Calculated properties

Formula	Space group	Case	experiment	Theory	Remark	Result
GdLaO2	R-3m	-	-	DFT-HSE06	-	calculated bandgap 0.0 eV
tetragonal Ir2PdSi2	P4/mbm, #127	-	-	DFT (LDA)	-	calculated bandgap 0.0 eV
trigonal Ir2HgO6	P-31m, #162	-	-	DFT-r2SCAN	-	a-axis length 5.288 angstrom; lattice parameter c 4.723 angstrom
CdSn2Se2S	I4/mmm	-	-	DFT-HSE06	-	electronic density of states near the Fermi level (within about 0.4 eV) 0.047 states/eV per atom
Cu2MgZnP4O14	C2	-	-	BEEF-vdW	doubtful: it includes the strain energy of another functional's geometry	ΔE_f -1.9 eV atom⁻¹
W2SnTe4Se2	-	two-dimensional (2D) nanosheet	-	DFT (LDA)	doubtful	workfunction 5.1 eV
tetragonal ZrNbGe2Sb2	P4mm, #99	C_i (q = 0) center, supercell size: 24 atoms	-	DFT-PBEsol	-	electronic density of states near the Fermi level (within about 0.4 eV) 0.325 states/eV per atom
monoclinic Y2InAlN4	Pm, #6	O_i (q = 0) center, 32-atom supercell, referenced to the pure elements	-	DFT-PBEsol	-	formation energy E_f -1.9 eV
MnSbSe2Br	Pnma	(010) surface, 7.9 Å film	-	r²SCAN+rVV10	not the ground state; doubtful: it includes the strain energy of another functional's geometry	γ_surf 0.5 J m-2
orthorhombic In7Sn5	Pmm2, #25	Zn_Sn center (next to 6 In and 6 Sn), 1 in every 15 substituted	-	DFT-r2SCAN	-	electronic density of states near the Fermi level (within about 0.4 eV) 0.441 states/eV per atom
IrAg2Zn5	C2/m	neutral Ir vacancy, 32-atom cell, from the pure elements	-	r²SCAN+SOC	doubtful: it includes the strain energy of another functional's geometry	formation energy E_f 1.1 eV
orthorhombic MgZr3	Pmmn, #59	Mg_Zr (q = 0) center (site 2 of 2), magnesium-rich, 32 atoms/cell	-	DFT-HSE06	doubtful: it includes the strain energy of another functional's geometry	formation energy E_f 0.5 eV
hexagonal Ir3Ni	P-6m2, #187	Ni_Ir (q = 0) center (next to 12 Ir), iridium-rich, 36 atoms/cell	-	r²SCAN+SOC	doubtful: it includes the strain energy of another functional's geometry	formation energy E_f -0.4 eV
β-MoB2	-	Ga_Mo center, 1 in every 8 substituted	-	DFT-HSE06	-	electronic density of states near the Fermi level (within about 0.4 eV) 0.173 states/eV per atom
monoclinic InBiSb2Ga2Te9	Cm, #8	-	-	SOGGA	doubtful: the average over energy may be far from the value at the Fermi level itself, and can even change the other way	electronic density of states near the Fermi level (within about 0.4 eV) 0.373 states/eV per atom
U2PdS4	Fdd2	Pt substituting for Pd, 1 in 4	-	DFT-PBEsol	-	total spin moment m_s of the cell 16 μ_B; max. atomic spin moment m_s 1.747 μ_B
monoclinic Y2PdGe	P21/m, #11	(100) surface plane, 10.8 Å thick layer	-	HSEsol	-	electronic density of states near the Fermi level (within about 0.2 eV) 0.159 states/eV per atom
orthorhombic perovskite YGaO3	-	Sc_Y center, 1 in every 8 substituted	-	mTASK	-	calculated largest E_g near the Fermi energy 5.868 eV; calculated HOMO-LUMO gap 5.868 eV
triclinic Pb3Sn2HgTe6	P-1, #2	Bi_Te center (next to 3 Pb and 3 Sn), 1 in every 18 substituted	-	DFT-HSE06	doubtful: it includes the strain energy of another functional's geometry	substitution energy 1.3 eV
triclinic Gd3CuO6	P-1, #2	(110) surface plane, 8.8 Å thick layer	-	PBEsol+DMFT	-	largest lasting magnetic moment of any d shell in the paramagnetic regime 0.027 μ_B; maximum instantaneous local moment of a d shell 0.814 μ_B
tetragonal BaPt2Zn2	I4/mmm, #139	Pt_i (q = 0) center, 25-atom supercell, referenced to the pure elements	-	r²SCAN+SOC	doubtful: it includes the strain energy of another functional's geometry	formation energy E_f 1.2 eV
monoclinic CdHgZn8Se6Te4	C2, #5	-	-	DFT-HSE06	-	calculated bandgap 1.5 eV
orthorhombic In4GaAs2Sb3	Imm2, #44	(100) surface plane, 6.7 Å thick layer	-	PET-OMat-S (machine-learned potential)	-	γ_surf 0.4 J m-2
monoclinic Ru2SiGe	P21, #4	-	RuSi0.5Ge0.5 (alloy, P213): band gap = 0.2 eV (electrical transport)	DFT-HSE06	-	calculated bandgap 0.6 eV
orthorhombic SrYAgSTe2	Cmcm, #63	(010) surface plane, 7.1 Å thick layer	-	HISS	-	calculated minimum direct band gap 2.046 eV
HfTi2VO8	Immm	(010) surface, 9.8 Å film	-	HISS	doubtful: the run may have ended in a false, metastable or unconverged electronic or spin state	electronic density of states near the Fermi level (within about 0.2 eV) 0.139 states/eV per atom; DOS spin polarization near E_F 100 %
RbKN4	C2/m	(010) surface, 8.9 Å film	-	DFT (LDA)	-	electronic density of states near the Fermi level (within about 0.2 eV) 0.715 states/eV per atom
rhombohedral Ca2PtNi3	R-3m, #166	C_i (q = 0) center, 24-atom supercell, referenced to the pure elements	-	PET-OMat-S (machine-learned potential)	-	formation energy E_f 0.3 eV
trigonal In3AlSb4	P3m1, #156	(11-20) surface plane, 11.3 Å thick layer	-	HSE03	-	calculated bandgap 1.3 eV
cubic KBaHgSb	F-43m, #216	(110) surface plane, 14.4 Å thick layer	-	DFT-r2SCAN	-	valence band maximum below the vacuum level 3.1 eV
cubic GdAgCu4	F-43m, #216	Ag_Cu (q = 0) center, supercell size: 24 atoms	-	HSE12s	-	electronic density of states near the Fermi level (within about 0.4 eV) 0.359 states/eV per atom; DOS spin polarization near E_F -14.66 %; total spin moment m_s of the cell 29.83 μ_B; max. atomic spin moment m_s 7.158 μ_B
monoclinic LiBeN	P21/c, #14	Ge_N center, 1 in every 16 substituted	-	MS0	-	calculated HOMO-LUMO gap 0.704 eV